Simulation summary

With r²SCAN+rVV10, we obtain for orthorhombic CaCl2 [#58] a cell volume per atom of 27 Å³ per atom. When it is measured, the volume is 28.09 Å³/atom (diffraction).
With r²SCAN+rVV10, we obtain for Ba2N3 [#2] a cell volume per atom of 22 Å³ per atom.
Calculations on Cs3Pt2Ge2I [#63] with r²SCAN+rVV10 yield a cell volume per atom of 38 Å³ per atom.
With r²SCAN+rVV10, we obtain for Cs2BeGeSe4 [#70] a cell volume per atom of 32 Å³ per atom.
Calculations on Sr2AgReO6 [P21/c] with r²SCAN yield a cell volume per atom of 14 Å³ per atom.
Calculations on KMgCl3 [#221] with r²SCAN+rVV10 yield a cell volume per atom of 24 Å³ per atom.
Calculations on GeTe3I2 [#164] with optB86b-vdW yield a cell volume per atom of 35 Å³ per atom.
With r²SCAN, we obtain for Li2ThMoN4 [#121] a cell volume per atom of 12 Å³ per atom.